First-principles data

formula, space group, case, theory, remark, result, expt.
α-quartz germania, -, -0.8% uniaxial strain along [1-100], rigid-ion Morse (force field), -, cell volume per atom 16.5 Å3/atom, unstrained GeO2 (P3221): volume 13.53 Å³/atom (diffraction)
intermetallic RhCu₂Al₄, "Cmmm, No. 65", -, PET-OMAD-S (machine-learned potential), -, compression modulus 126 GPa, -
A15 NiV₃, -, -, PBEsol+DMFT, -, max. long-lived d moment (PM state) 0.303 μB; largest unscreened (instantaneous) d-shell local moment 1.904 μB; ratio of the quasiparticle effective mass to the band mass 1.370, -
MoGe, Pm-3m, -, DFT-r2SCAN, without LO-TO splitting, highest Γ-point phonon frequency 196 cm⁻¹, -
CdTlSbTe, R3m, -, SCAN, doubtful: it includes the strain energy of another functional's geometry, formation enthalpy -0.17 eV/atom, -
In₃NAs₂, "P3m1, No. 156", -, DFT-r2SCAN, -, lowest Γ-point phonon frequency excluding acoustic modes (imaginary reported as negative) 28.21 cm⁻¹, -
intermetallic La₂IrAg, "P2₁/m, No. 11", -, DFT-r2SCAN, -, cell volume per atom 26.9 Å3/atom, -
Cd₄Mg₂S₃Se₃, "Cm, No. 8", -, MACE-MPA-0 (machine-learned potential), -, cell volume per atom 21.4 Å3/atom, -